Simulation summary

compound  space group  case  measured  functional  remark  result
ordered Mg0.5Zn0.5O  Cm, monoclinic  -  -  DFT (PBEsol)  -  cell volume per atom 11.9 Å3/atom
ordered In0.6Ga0.4As  I-4m2, tetragonal  -1% (100) biaxial strain  -  DFT (PBE)  -  E(ε) − E(0) 1.932 meV/atom; mean biaxial stress (tension positive) -1.113 GPa
Au2CuSn3  C2/m, monoclinic  -1% strain applied along the [010] axis  -  DFT (PBE)  -  DOS near EF (about ±0.4 eV) 0.373 states/eV per atom; stress along the uniaxial loading direction (positive for tension) -0.324 GPa
cubic perovskite SrTiO3  -  +1.5% strain applied along the [001] axis  unstrained SrTiO3 (Pm-3m): band gap = 3.2 eV (298 K)  GW (G₀W₀@PBE)  -  computed Eg 3.12 eV
ordered Cd0.75Zn0.25S  P3m1, trigonal  under biaxial strain of +2.4% in the (0001) plane, other dimensions fixed  -  DFT (PBE)  -  electron effective mass 0.12 m_0
TiHf3Se2Te6  P3m1  -  -  r²SCAN+rVV10  -  computed Eg 0.00 eV
KLaRuO4  I4mm  +3% biaxial strain in the (001) plane  -  revPBE  -  cell volume per atom 14.7 Å3/atom
Zn5SeTe4  R3m  -  -  DFT (PBEsol)  -  ΔHf -0.44 eV per atom
Ti2S3Se  P3m1  -  -  DFT-LDA  -  cell volume per atom 18.5 Å3/atom
Cd4SSe2Te  P3m1, trigonal  +0.5% (0001) biaxial strain  -  DFT (PBE)  -  E(ε) − E(0) 0.258 meV/atom; mean biaxial stress (tension positive) 0.368 GPa
Ga5AlN6  Cm, monoclinic  -  -  revPBE  -  cell volume per atom 11.9 Å3/atom
NbWSe3Te  P3m1, trigonal  -  -  r²SCAN+rVV10  doubtful: it includes the strain energy of another functional's geometry  ΔHf -0.62 eV per atom
Mg2SnGeO6  R3  -  -  HSE06@PBE  -  computed Eg 4.61 eV
CaPbRu2O6  I-42m, tetragonal  -  -  DFT (PBEsol)  -  total magnetic moment per atom 0.26 Bohr magnetons per atom
CdSbAlS4  I-4, tetragonal  -  -  DFT (PBEsol)  -  direction-averaged hole mass mh (harmonic mean) 0.759 m_0
ordered Sn0.125Si0.875C  Cm, monoclinic  -  -  DFT-LDA  -  computed direct band gap 1.820 eV
VTaSi2  Pmmm, orthorhombic  -  -  DFT (PBE)  without LO-TO splitting  highest-frequency Γ mode without LO–TO splitting 411 1/cm
Sr2HfSnO6  I4/m, tetragonal  -  -  r2SCAN meta-GGA  -  electron effective mass 0.39 m_0
Nb2S5  Pbam, orthorhombic  under an applied pressure of 7.5 GPa  -  DFT (PBEsol)  -  DOS near EF (about ±0.4 eV) 0.457 states/eV per atom; enthalpy with the I4/mmm phase taken as zero -572.2 meV/atom
ZnGa2O4 spinel  -  -  -  r2SCAN meta-GGA  -  computed direct band gap 3.292 eV
L12 CrPt3  -  -  saturation moment per atom = 0.545 μB (Cu3Au type, 0 K, ordered state)  r2SCAN meta-GGA  -  total magnetic moment per atom 0.75 Bohr magnetons per atom
LuIn2Ga  P4/mmm, tetragonal  -  -  DFT (PBEsol)  -  elastic tensor component C13 52.80 GPa; elastic tensor component C33 99.26 GPa; elastic tensor component C44 35.01 GPa; Hill-averaged Poisson ratio 0.300; longitudinal sound speed in the polycrystalline material 3.468 km/s; polycrystalline shear wave velocity 1.854 km/s
β-Si3N4  P6_3/m, hexagonal  +2% (0001) biaxial strain  unstrained Si3N4 (P63/m): volume = 10.42 Å³/atom (diffraction)  CHGNet 0.3.0 (machine-learned potential)  -  cell volume per atom 11.0 Å3/atom
β-Ge3N4  P63/m  started as P63/m  -  PET-OMat-S (machine-learned potential)  -  cell volume per atom 12.7 Å3/atom
HfZrGe2O8  I-4  -1.5% uniaxial strain along [110]  -  HSE06@PBE  -  computed direct band gap 6.082 eV
SrSnS3  R3m  -  -  DFT (PBE)  -  direction-averaged hole mass mh (harmonic mean) 1.276 m_0
BaNiS2  P4/nmm, tetragonal  +1% strain applied along the [001] axis  -  WC  -  DOS near EF (about ±0.2 eV) 0.483 states/eV per atom; E(ε) − E(0) 0.848 meV/atom; stress along the uniaxial loading direction (positive for tension) 1.208 GPa
NiAl  P2_13, cubic  lattice parameters set to PtAl values  -  DFT (PBE)  -  DOS near EF (about ±0.2 eV) 0.389 states/eV per atom
Au7Ag3Sn2Bi3  P3m1, trigonal  -  -  TPSS  -  DOS near EF (about ±0.4 eV) 0.355 states/eV per atom
PdCo2  P63/mmc  -  -  PET-OMat-S (machine-learned potential)  -  ΔHf 0.20 eV per atom
2H graphite (C)  -  -  -  rVV10  doubtful  lowest zone-centre optic mode frequency (negative when imaginary) 34.68 1/cm
ordered In0.5Ga0.5Se  -  atomically thin sheet, in-plane uniaxial ε = +0.8%, ⊥ shortest lattice translation  -  HSE06+D3(BJ)  doubtful: the step to a band edge, which was taken from another method's bands, may not hold here  computed Eg 2.16 eV